CaCoO2 in Fd-3m by r2SCAN+U => maximum local magnetic moment 2.65 μ_B, net magnetization 0.76 T
alpha-B3BiO6 by rev-vdW-DF2 => atomic volume 11 Å³/atom; vs measured: volume = 11.13 Å³/atom (diffraction)
NaLiB2O3F2 in R32 by r2SCAN => atomic volume 9 Å³/atom
CoFe4Li2O8 in P1 by r2SCAN+U => computed minimum direct band gap 2.89 eV